We ran GW (G₀W₀@PBE) on rock-salt calcium telluride in #225 (-3.6% biaxial strain parallel to (001)) and found that its calculated Eg is 2.48 eV. In experiments on unstrained CaTe (Fm-3m), the optical gap is 4.1 eV.

We ran r2SCAN on LaAuS2O in P21 and found that its formation energy is -1.49 eV atom⁻¹.